Simulation summary

Within r2SCAN, RbBiF6 [R-3] (remark: without LO-TO splitting) is found to have a highest-frequency Γ mode without LO–TO splitting of 553 1/cm.
Within HSE06, beta-barium metaborate (remark: without LO-TO splitting) is found to have a highest-frequency Γ mode without LO–TO splitting of 1565 1/cm.
monoclinic CaPd2I6 [C2/m, #12] was studied in r2SCAN+rVV10 (remark: without LO-TO splitting), where its highest-frequency Γ mode without LO–TO splitting equals 208 1/cm.
rhombohedral K3(CO3)F [R3m, #160] was studied in r2SCAN (remark: without LO-TO splitting), where its highest-frequency Γ mode without LO–TO splitting equals 1382 1/cm.
tetragonal scandium orthotantalate [I4_1md, #109] was studied in r2SCAN (remark: without LO-TO splitting), where its highest-frequency Γ mode without LO–TO splitting equals 846 1/cm.
Within r2SCAN, Y2Ti3WO12 [P21/c] (remark: without LO-TO splitting) is found to have a highest-frequency Γ mode without LO–TO splitting of 895 1/cm.
Within r2SCAN+rVV10, cubic antimony sesquioxide [Fd-3m, #227] (remark: without LO-TO splitting) is found to have a highest-frequency Γ mode without LO–TO splitting of 720 1/cm. When Sb2O3 (Pccn) is measured, the highest zone-centre phonon is 683 cm⁻¹ (by Raman scattering).
Within r2SCAN+rVV10, rhombohedral caesium lithium molybdate [R3, #146] (remark: without LO-TO splitting) is found to have a highest-frequency Γ mode without LO–TO splitting of 945 1/cm. Measurements on CsLiMoO4 (F-43m) find a highest zone-centre phonon of 925 cm⁻¹ (single crystal, stimulated Raman scattering).